Calculations on the (10-11) surface of Ce2SeF4 (R-3m) (7.0 Å film) with PBEsol yield a workfunction of 4.8 eV.
With PBEsol+DMFT, we obtain for Al incorporated on the Co sublattice (Al_Co) (site 4 of 4) in MnFe₂Co₂ (P3m1) (25% Al) a maximum PM-phase persistent d-shell moment of 1.035 Bohr magnetons and a highest instantaneous on-site magnetic moment of the d electrons of 2.158 Bohr magnetons.
With LDA, we obtain for As incorporated on the Sb sublattice (As_Sb) (3-fold site) in InSb₂Se₃ (P-3m1) (1 in 12) a calculated energy separation between the highest filled and lowest empty states of 0.000 eV.
Calculations on SrCa₃Zn₄O₈ (Pm) with vdW-DF-cx (remark: doubtful: it includes the strain energy of another functional's geometry) yield a formation enthalpy of -2.4 eV/atom.
With r2SCAN, we obtain for Ag incorporated on the Ta sublattice (Ag_Ta) (3-fold site) in epsilon-tantalum mononitride (P-62m) (16.7% Ag) an a of 5.277 Å, a lattice parameter c of 2.884 Å, a ⟨d_NN⟩ (dopant site, 3-fold coordination) of 2.242 Å and a volumetric strain based on volume per atom of 2.035 %.
Calculations on Bi substituting for Te in In2Te (P-3m1) (1 in 9) with HISS (remark: doubtful) yield a DOS within ~0.4 eV of E_F of 0.227 states/eV per atom.
Calculations on SrCaPd₂P₂ (Pmm2) with MACE-MPA-0 (machine-learned potential) yield a volume of 21 Å³ per atom.
With HSE06, we obtain for SrIn₅(100) (Cmmm) (7.0 Å film) (remark: doubtful) a DOS within ~0.2 eV of E_F of 0.400 states/eV per atom.
Calculations on the (110) surface of SnSiGe2 (Imm2) (11.8 Å film, hydrogen-capped) with LDA yield a calculated E_gap of 0.9 eV.
With PBEsol, we obtain for MoSi₃C₄ (Cm) a volume of 11 Å³ per atom.
With PBEsol, we obtain for neutral Ti on the Mo site (Ti_Mo) in Ti₃MoSi₄ (Pm) (32-atom cell) a DOS within ~0.4 eV of E_F of 0.539 states/eV per atom.
With r2SCAN, we obtain for Mg₄CuGa (C2/c) a closest atom–atom distance of 2.547 Å.
Calculations on Ba substituting for Ca (next to 5 Ca, 8 Mg and 1 Sc) in Ca3Mg4Sc (P4/mmm) (1 in 12) with HSE06 yield a DOS within ~0.4 eV of E_F of 0.695 states/eV per atom.
With r2SCAN, we obtain for InGa₂AlO₆(100) (C2/c) (9.3 Å film) an ionization potential of 7.5 eV.
Calculations on TiNi₅ (F-43m) with optB88-vdW yield a DOS within ~0.4 eV of E_F of 1.392 states/eV per atom.
Calculations on neutral interstitial H (Hᵢ) in Pt₄S₄Se₃Te (P3m1) (36-atom cell) with r2SCAN+rVV10 yield a max. displacement of host atoms of 0.241 Å.
When undoped CuGeO3 (orthorhombic chain germanate, Pmma) is measured, the band gap is 3.5 eV (optical absorption). With r2SCAN+rVV10, we obtain for Ru incorporated on the Ge sublattice (Ru_Ge) in orthorhombic copper germanate (12.5% Ru) (remark: not the ground state) a calculated max. energy gap near E_F of 0.319 eV and a calculated energy separation between the highest filled and lowest empty states of 0.319 eV.
Calculations on Ba₃Sc₂ZrO₉ (P-3m1) with r2SCAN yield an a of 5.921 Å and a lattice parameter c of 7.266 Å.
With PBEsol, we obtain for the (11-20) surface of Co2PdNi (P-6m2) (5.1 Å film) a workfunction of 4.6 eV.
Calculations on MnRuCoSi (F-43m) with PBEsol yield a Debye characteristic temperature from elastic data of 522.1 K.
Calculations on the (110) surface of Pd5Ag2 (C2/c) (9.0 Å film) with r2SCAN yield an E_surf of 1.6 J m⁻².
With OFR2, we obtain for BaMgAuAg (R3m) (remark: doubtful: it includes the strain energy of another functional's geometry) a formation enthalpy of -0.5 eV/atom.
Calculations on BeZnGe2As4 (I-42m) with PBEsol yield a B_0 of 72 GPa.
With PBEsol, we obtain for MgZn₂S₂Se(010) (Imm2) (11.8 Å film) an E_vac − E_CBM of 3.8 eV.
Calculations on Mg₂CdSe₂Te(100) (Cmc2₁) (19.6 Å film) with r2SCAN yield an E_vac − E_CBM of 3.4 eV.
Calculations on In incorporated on the Zn sublattice (In_Zn) in Ba₃Pd₄Zn₄ (I-42m) (1 in 12) with optPBE-vdW (remark: doubtful: it includes the strain energy of another functional's geometry) yield a ΔE_sub of -0.1 eV.
With r2SCAN, we obtain for RuPtZnAl(110) (F-43m) (8.5 Å film) an average nearest-neighbor distance ⟨d_NN⟩ of 2.565 Å, a vertical distance between the film's topmost and bottommost nuclei of 6.708 Å and a closest atom–atom distance of 2.531 Å.
Calculations on Nb₃TaC₃ (Cmcm) with HSE06 yield a volume of 12 Å³ per atom.
Calculations on CsPbTlBr₆(11-20) (P312) (3.8 Å film) with r2SCAN yield an ionization potential of 6.7 eV.
With r2SCAN, we obtain for Fr₃OI (P6₃/mmc) a calculated max. energy gap near E_F of 1.714 eV and a calculated energy separation between the highest filled and lowest empty states of 1.714 eV.
With HSE06, we obtain for CaNi₂In₂(010) (C2/m) (11.9 Å film) a DOS within ~0.2 eV of E_F of 0.497 states/eV per atom.
Measurements on Al2SiO5 (P-1) find a formation enthalpy of -2594.2 kJ/mol (kyanite, 298 K, assessed for consistency with phase equilibria). With r2SCAN, we obtain for kyanite (Al2SiO5) (P-1) a formation enthalpy of -3.3 eV/atom.